Calculated properties

## Nb₆MnIn (#200)
r2SCAN results
remark: metallic, and in good metals electrons carry most of the heat
Pugh ratio (K/G): 1.86
speed of sound (longitudinal): 5.68 km s⁻¹
vt: 3.18 km s⁻¹
mean sound velocity vm: 3.54 km s⁻¹
Debye temperature θD: 402 K
minimum phonon thermal conductivity: 0.98 W m-1 K-1

## CoMnFeO4 (P4122)
r2SCAN+U results
Pugh ratio (K/G): 2.60
speed of sound (longitudinal): 7.15 km s⁻¹
vt: 3.60 km s⁻¹
mean sound velocity vm: 4.04 km s⁻¹
Debye temperature θD: 544 K
minimum phonon thermal conductivity: 1.6 W m-1 K-1

## C₂₄H₂₄O₂S₆ (#2)
r2SCAN+rVV10 results
Pugh ratio (K/G): 2.57
speed of sound (longitudinal): 3.47 km s⁻¹
vt: 1.76 km s⁻¹
mean sound velocity vm: 1.97 km s⁻¹
Debye temperature θD: 268 K
minimum phonon thermal conductivity: 0.81 W m-1 K-1

## Te (Pm-3m)
r2SCAN+rVV10 results
remark: metallic, and in good metals electrons carry most of the heat
Pugh ratio (K/G): 6.75
speed of sound (longitudinal): 3.22 km s⁻¹
vt: 1.13 km s⁻¹
mean sound velocity vm: 1.29 km s⁻¹
Debye temperature θD: 121 K
minimum phonon thermal conductivity: 0.30 W m-1 K-1
experimental value: Te (P3121): Debye temperature = 153 K (low temperature limit); Te (P3221): transverse speed of sound = 1.41 km/s (polycrystal, 98% dense, ultrasonic pulse-echo); Te (hexagonal, P3121): longitudinal speed of sound = 2610 m/s, or 2.61 km/s (293 K)

## Sc₄HfN₄ (#87)
r2SCAN results
remark: metallic, and in good metals electrons carry most of the heat
Pugh ratio (K/G): 1.41
speed of sound (longitudinal): 7.63 km s⁻¹
vt: 4.61 km s⁻¹
mean sound velocity vm: 5.09 km s⁻¹
Debye temperature θD: 648 K
minimum phonon thermal conductivity: 1.7 W m-1 K-1

## Zr₂NbPt (#40)
r2SCAN results
remark: metallic, and in good metals electrons carry most of the heat
Pugh ratio (K/G): 2.49
speed of sound (longitudinal): 4.95 km s⁻¹
vt: 2.53 km s⁻¹
mean sound velocity vm: 2.84 km s⁻¹
Debye temperature θD: 316 K
minimum phonon thermal conductivity: 0.78 W m-1 K-1

## Mg₄Pt₂In₅ (#10)
r2SCAN results
remark: metallic, and in good metals electrons carry most of the heat
Pugh ratio (K/G): 2.38
speed of sound (longitudinal): 3.42 km s⁻¹
vt: 1.78 km s⁻¹
mean sound velocity vm: 1.99 km s⁻¹
Debye temperature θD: 215 K
minimum phonon thermal conductivity: 0.51 W m-1 K-1

## BeAs₂ (#14)
r2SCAN results
Pugh ratio (K/G): 1.35
speed of sound (longitudinal): 5.57 km s⁻¹
vt: 3.40 km s⁻¹
mean sound velocity vm: 3.75 km s⁻¹
Debye temperature θD: 417 K
minimum phonon thermal conductivity: 0.96 W m-1 K-1

## SnMoO₂ (#13)
r2SCAN+U results
remark: metallic, and in good metals electrons carry most of the heat
Pugh ratio (K/G): 3.13
speed of sound (longitudinal): 5.14 km s⁻¹
vt: 2.43 km s⁻¹
mean sound velocity vm: 2.74 km s⁻¹
Debye temperature θD: 329 K
minimum phonon thermal conductivity: 0.91 W m-1 K-1

## Sr₂MgAu₂Zn (#72)
r2SCAN results
remark: metallic, and in good metals electrons carry most of the heat
Pugh ratio (K/G): 3.09
speed of sound (longitudinal): 3.03 km s⁻¹
vt: 1.44 km s⁻¹
mean sound velocity vm: 1.62 km s⁻¹
Debye temperature θD: 164 K
minimum phonon thermal conductivity: 0.38 W m-1 K-1

## AgF₂ (#64)
r2SCAN+rVV10 results
Pugh ratio (K/G): 2.72
speed of sound (longitudinal): 3.98 km s⁻¹
vt: 1.98 km s⁻¹
mean sound velocity vm: 2.22 km s⁻¹
Debye temperature θD: 277 K
minimum phonon thermal conductivity: 0.78 W m-1 K-1

## Pd4Pt3In (C2/m)
r2SCAN results
remark: metallic, and in good metals electrons carry most of the heat
Pugh ratio (K/G): 3.38
speed of sound (longitudinal): 4.33 km s⁻¹
vt: 1.99 km s⁻¹
mean sound velocity vm: 2.25 km s⁻¹
Debye temperature θD: 268 K
minimum phonon thermal conductivity: 0.74 W m-1 K-1